Calculated properties

formula & space group & system & theory & remark & highest-frequency Γ mode without LO–TO splitting [cm⁻¹] & experiment \\
\hline
InGa₃AlAs₅ & Imm2 & - & SevenNet-0 (machine-learned potential) & without LO-TO splitting & 320 & - \\
ordered Sc₀.₅In₀.₅N & R3̄m & - & r2SCAN meta-GGA & without LO-TO splitting & 600 & - \\
α-PbO₂ & Pbcn & biaxial ε∥ = -1%, (100) plane & DFT-LDA & doubtful: it relaxed to a cell whose proportions differ from the given one's by over 8%; without LO-TO splitting & 589 & unstrained PbO2 (P42/mnm): highest zone-centre phonon 653 cm⁻¹ (Raman) \\
YAlN₂ & P4/mmm & - & PET-MAD-S 1.6 (machine-learned potential) & without LO-TO splitting & 617 & - \\
K₂S₃ & Cmc2₁ & biaxial ε∥ = +1.5%, (001) plane & r2SCAN+D3(BJ)-ATM & without LO-TO splitting & 462 & - \\
AuCu3-type LaPd₃ & - & biaxial ε∥ = -3%, (001) plane & DFT (PBE) & without LO-TO splitting & 169 & - \\
MgSnN₂ & P3m1 & - & PBEsol+D3(BJ) & without LO-TO splitting & 659 & - \\
Ga2CS & P3m1 & +3.6% biaxial strain in the (10-10) plane & PET-MAD-S 1.6 (machine-learned potential) & without LO-TO splitting & 613 & - \\